{"formula": "CuPt-ordered InGaSb2", "sg": "R3m", "case": "biaxial ε_∥ = +2%, (11-20) plane", "xc": "DFT-PBEsol", "calculated electronic band gap [eV]": 0.00, "measured": "unstrained Ga0.5In0.5Sb (alloy, F-43m): band gap = 0.34 eV"}
{"formula": "cadmium selenate (CdSeO4)", "sg": "Cmcm", "xc": "PBE+D3(BJ)", "calculated electronic band gap [eV]": 1.71}
{"formula": "germanium selenide (GeSe)", "sg": "Fm-3m", "case": "at the lattice parameters of SnSe", "xc": "DFT-HSE06", "calculated electronic band gap [eV]": 0.75, "measured": "unstrained GeSe (Pnma): band gap = 1.2 eV (optical)"}
{"formula": "Fe2CoPd2Ni", "sg": "Amm2", "case": "+3% uniaxial strain along [010]", "xc": "DFT-PBE", "calculated electronic band gap [eV]": 0.00}
{"formula": "BaNbO3", "sg": "P6_3/mmc", "case": "at the lattice parameters of BaRuO3", "xc": "DFT-PBEsol", "calculated electronic band gap [eV]": 0.00}
{"formula": "Ni2CuSn", "sg": "P4/mmm", "case": "67% unlike-species pairs, P4/mmm ordering", "xc": "DFT-PBE", "calculated electronic band gap [eV]": 0.00}
{"formula": "Na6AsPS4Se4", "sg": "P1", "xc": "HSE06@PBE", "calculated electronic band gap [eV]": 1.96}
{"formula": "NbAl", "sg": "Cmme", "case": "on the lattice of WAl", "xc": "LAK", "calculated electronic band gap [eV]": 0.00}